Calculations on Hf2VSe3Te3 [P3m1, No. 156] (same cell size and shape as Hf2TaSe3Te3) with r2SCAN+rVV10 yield a mean nearest-neighbour distance of 2.710 Å and an average distance from the V site to its 6 nearest neighbors of 2.658 Å.
Calculations on Pt4Ge [P-1] with PET-OMat-S (machine-learned potential) yield a heat of formation of -0.21 eV atom⁻¹.
Calculations on NbPt6Sn [P4/mmm, No. 123] with HSE06 (remark: without LO-TO splitting) yield a highest-frequency Γ mode without LO–TO splitting of 210 1/cm.
With PET-OMat-S (machine-learned potential), we obtain for Ga6AlInAs7Sb [Cm, No. 8] (ε_[001] = -1%, uniaxial) an average volume per atom of 25.1 Å³ per atom.
With MACE-MPA-0 (machine-learned potential), we obtain for Fe8GaP4 [I4/m, No. 87] an elastic tensor component C44 of 91.31 GPa, a Poisson's ratio νH in the Hill approximation of 0.304, a polycrystalline longitudinal sound velocity of 5.553 km s⁻¹, a polycrystalline transverse sound velocity of 2.945 km s⁻¹ and a θD^el of 430.1 K.
Calculations on Al4SnSiTe2 [I-4, No. 82] (same cell size and shape as Al4SnSiSe2) with HSE06 yield a calculated minimum direct band gap of 1.378 eV and a reciprocal of the direction-averaged inverse hole effective mass of 0.254 m0.
With r2SCAN, we obtain for Y5Mo2O12 [C2/m, No. 12] (ε_[100] = +3%, uniaxial) a calculated E_gap of 0.42 eV.
With r2SCAN+rVV10, we obtain for SnW3Se5Te3 [P3m1, No. 156] a DOS within ~0.4 eV of EF of 0.394 states/eV per atom.
Calculations on FeNi [Pmma] with mBEEF yield a magnetic moment per atom of 1.76 μ_B/atom. As measured, FeNi (alloy, Fm-3m) has a saturation moment per atom of 1.64 μB (magnetic induction).
Calculations on UCuAs2 [P4/nmm, No. 129] (under biaxial strain of +0.5% in the (001) plane) with r2SCAN yield an average volume per atom of 19.1 Å³ per atom.
With PBEsol, we obtain for Ba3MnSb2O6 [P-3m1, No. 164] (external pressure of 3 GPa) a magnetic moment per atom of 0.36 μ_B/atom.
With SCAN, we obtain for AgAlTiSe4 [I-4, No. 82] a heat of formation of -0.84 eV atom⁻¹.
Calculations on SrMgSn2O6 [R3] with HSE06 yield a calculated E_gap of 4.12 eV.
Calculations on C11b U2Mo with HSE06 yield a heat of formation of 0.10 eV atom⁻¹.
Calculations on Ti2CoPd2Si4 [P-3m1] (+1.6% uniaxial strain along [11-20]) with r2SCAN yield an a-axis lattice constant of 4.024 Å, a length of lattice vector c of 9.831 Å, a D_calc of 5.720 g/cc, a mean nearest-neighbour distance of 2.409 Å, a shortest Ti–neighbor distance in the first coordination shell of 2.337 Å and a longest Ti–X distance (X = first-shell neighbor) of 2.528 Å.
Calculations on Zr5Al2C2N [R-3m, No. 166] with PET-OMat-S (machine-learned potential) (remark: without LO-TO splitting) yield a highest-frequency Γ mode without LO–TO splitting of 596 1/cm.
With HSE06, we obtain for HfRuGe [Pnma, No. 62] (under biaxial strain of -1% in the (100) plane) a calculated E_gap of 0.00 eV.
Calculations on CuAl3As2Te2 [P-4m2, No. 115] with PET-OMat-S (machine-learned potential) yield a heat of formation of -0.40 eV atom⁻¹.
With HSE06, we obtain for beta-CuCNS [P63mc, No. 186] ([0001], [11-20] shear strain component = +2.25%) a mean nearest-neighbour distance of 1.476 Å, a shortest S–neighbor distance in the first coordination shell of 1.656 Å and a longest S–X distance (X = first-shell neighbor) of 1.656 Å.
Calculations on CV2 [P-3m1, No. 164] with AM05 yield a DOS within ~0.2 eV of EF of 0.527 states/eV per atom and a Fermi velocity averaged over the Fermi surface of 2.164 10⁵ m/s.
With r2SCAN, we obtain for Co4NiCu [P3m1, No. 156] a magnetic moment per atom of 1.30 μ_B/atom.
With HSE06, we obtain for KHF2 [C2/m, No. 12] (same cell size and shape as TlHF2) a calculated minimum direct band gap of 8.165 eV.
With vdW-DF-cx, we obtain for Sr2SnSb2 [Cmc21, No. 36] an average volume per atom of 34.1 Å³ per atom.
With PBEsol, we obtain for TaMoSi2C4 [P3m1, No. 156] a minimum optical phonon frequency ω_min at the Γ point (imaginary modes negative) of 62.36 1/cm.